{"formula": "PdMn", "sg": "P4/mmm", "xc": "GGA-PBEsol", "remark": "not the ground state", "atomic volume [Å³ per atom]": 14.4, "measured": "volume = 14.84 Å³/atom (diffraction)"}
{"formula": "Li2CdPb", "sg": "Fm-3m", "xc": "LDA", "atomic volume [Å³ per atom]": 18.2, "measured": "volume = 18.71 Å³/atom (diffraction)"}
{"formula": "AuInTe2", "sg": "R3m", "xc": "PW91", "atomic volume [Å³ per atom]": 34.5}
{"formula": "TaNb2N3", "sg": "P-62m", "xc": "r²SCAN", "atomic volume [Å³ per atom]": 10.8}